intermetallic BaRhAl6 (P4/mmm) was studied in PET-OMAD-S (machine-learned potential), where its bulk modulus K equals 70 GPa.

In6Sb3Te2Se (C2/m) was studied in r2SCAN+SOC, where its cell volume per atom equals 28.2 Å³/atom.

Within LDA, magnesium palladium oxide (Mg2PdO4) (Cmmm) (remark: without LO-TO splitting) is found to have an ω_max(Γ) of 614 cm^-1.

Within PET-OMAD-S (machine-learned potential), mercury lead sulfide (HgPbS2) (P-4m2) (at a pressure of 1.5 GPa) is found to have a cell volume per atom of 28.8 Å³/atom.

Within r2SCAN, Cd5S2Se2Te (I-4m2) is found to have a formation energy from the elements of -0.73 eV per atom.

Within HSE06, Fr4ZnAs2 (R-3m) is found to have a lowest Γ-point phonon frequency excluding acoustic modes (imaginary reported as negative) of 23.56 cm^-1.

Within PET-OMat-S (machine-learned potential), Sr4Mg2Sb3As (Cm) is found to have a transverse sound velocity v_t of the polycrystalline aggregate of 2.190 km/s and an elastic-constant Debye temperature T_D of 224.7 K.

Cs2RbSbF6 (Fm-3m) was studied in PET-MAD-S 1.6 (machine-learned potential), where its cell volume per atom equals 22.6 Å³/atom.

Within CHGNet 0.3.0 (machine-learned potential), zinc oxide (ZnO) (F-43m) (ε_[110] = -0.8%, uniaxial) is found to have a cell volume per atom of 12.4 Å³/atom. Experiment gives unstrained ZnO (P63mc) a volume of 11.90 Å³/atom (293 K, diffraction).

Within PBEsol+DMFT, intermetallic ZrRuRhGa (F-43m) is found to have a largest persistent d-electron local moment in the paramagnet of 0.022 μ_B, a max. instantaneous d moment of 1.441 μ_B and a ratio of the quasiparticle effective mass to the band mass of 1.108.

intermetallic Ti2Rh2CoNi3 (Fmmm) was studied in r2SCAN+rVV10, where its formation energy from the elements equals -0.51 eV per atom.

Within RPA@r2SCAN, CaMgH2N2 (Pnnm) (remark: doubtful: the cell and its end members may not have kept one structure) is found to have an alloy formation enthalpy from the Ama2 parent compounds MgHN and CaHN of 91.36 meV atom⁻¹.